## MgBe2Zn2S5 in R3m
hybrid DFT (HSE06) results
calculated Eg^dir: 4.016 eV

## KCdGeO₃F in P6̄m2, fixed KSrGeO₃F cell
HSE06@PBE results
calculated Eg^dir: 2.158 eV

## PbSnS₂ in Amm2
evGW@r²SCAN results
remark: doubtful: the k-points may have missed a band edge, or a crossing of bands
calculated Eg^dir: 1.653 eV

## C₆N₁₂O₁₆ in P2₁/c, under 1 GPa pressure
DD-PBE0 results
calculated Eg^dir: 5.715 eV

## YNi₂TaO₆ in R3, fixed ScNi₂TaO₆ cell
PBEsol+U results
calculated Eg^dir: 3.718 eV

## Cu₃TaS₃Te in R3m
SCAN results
calculated Eg^dir: 2.312 eV

## ordered Mo₀.₂₅W₀.₇₅Se₁.₇₅Te₀.₂₅ in P3m1
HSE12s results
calculated Eg^dir: 1.421 eV

## C₂N₂S in Cmce, fixed C₂N₂Se cell
DSH results
calculated Eg^dir: 7.798 eV

## InAlO₃ in R3c, biaxially strained by -1.5% in the (0001) plane
evGW@r²SCAN results
calculated Eg^dir: 5.116 eV

## cesium hexafluorosilicate in Fm3̄m
HSE06@PBE results
calculated Eg^dir: 9.493 eV

## rubidium bromide in R3m, fixed RbCl cell
SOGGA results
calculated Eg^dir: 4.286 eV
experimental value: unstrained RbBr (rocksalt, Fm-3m): band gap = 7.4 eV

## ordered Zn₀.₈₇₅Hg₀.₁₂₅Se₀.₈₇₅Te₀.₁₂₅ in P3m1, uniaxial strain ε = +1% along [0001]
PBE0 results
calculated Eg^dir: 1.683 eV

## scheelite-type zirconium germanate, [100], [001] shear strain component = +6.75%
r²SCANh results
calculated Eg^dir: 5.600 eV

## CH₈N₄O₄S in P1̄
rVV10 results
calculated Eg^dir: 5.146 eV

## bismuth sulfide in P31c, biaxially strained by -0.8% in the (0001) plane
MN12-SX results
calculated Eg^dir: 1.772 eV
experimental value: Bi2S3 (Pnma): smallest direct gap = 1.7 eV (electrodeposited film)

## Ba2Pb4HfO8 in I4/mmm, at 9 GPa
N12-SX results
calculated Eg^dir: 1.791 eV

## C20H17N3O3 in P1, at 0.5 GPa
HSE06+D3(BJ) results
calculated Eg^dir: 4.103 eV

## HfSnSe4 in P-3m1
DFT-LDA results
remark: doubtful: the gap is so narrow that the bands may be crossed or inverted
calculated Eg^dir: 0.833 eV

## Rb3TaSeTe3 in R3m
hybrid DFT (HSE06) results
calculated Eg^dir: 2.152 eV

## ordered Sc₀.₅Ga₀.₅N in R3̄m
DFT-LDA results
calculated Eg^dir: 2.724 eV

## C2H2N2O in Pnma, at 3 GPa
evGW0@r²SCAN results
calculated Eg^dir: 7.308 eV

## YScCu₂O₄ in P3̄m1
LDA+U results
calculated Eg^dir: 2.901 eV

## C₄H₈I₄Sn in P4̄2₁c
DFT-LDA results
calculated Eg^dir: 2.872 eV

## C₂H₈N₂ in P2₁/c, under 1 GPa pressure
DSH results
calculated Eg^dir: 8.141 eV

## Mg2InSbN4 in Pmn21
evGW@r²SCAN results
calculated Eg^dir: 2.439 eV

## Pb₄CdS₃Se₂ in I4/mmm, uniaxial strain ε = -1.2% along [001]
GW (G0W0@r²SCAN) results
calculated Eg^dir: 1.054 eV

## AlPGeS in P3m1, fixed AlPSiS cell
HSE06+D3 results
calculated Eg^dir: 2.800 eV
G_VRH: 19.69 GPa
Hill-averaged Young's modulus: 50.27 GPa
C11: 149.8 GPa
C12: 35.73 GPa
C13: 10.45 GPa

## In5Al3P4Sb4 in R3m, +1.6% biaxial strain in the (0001) plane, other dimensions held
HSEsol results
calculated Eg^dir: 0.178 eV
elastic strain energy: 6.465 meV per atom
average in-plane stress (tensile positive): 2.272 GPa

## strontium hafnate in Cmcm
hybrid DFT (HSE06) results
calculated Eg^dir: 5.563 eV
experimental value: SrHfO3 (Pnma): band gap = 6.1 eV (film, spectroscopic ellipsometry)

## GeSnO₃ in Pm3̄m
HSEsol results
calculated Eg^dir: 3.469 eV
median optical excitation energy: 5.671 eV

## NaLiHfTeO₆ in R3
DFT (PBEsol) results
calculated Eg^dir: 3.037 eV

## magnesium boron nitride in P4/mmm
hybrid DFT (HSE06) results
calculated Eg^dir: 1.573 eV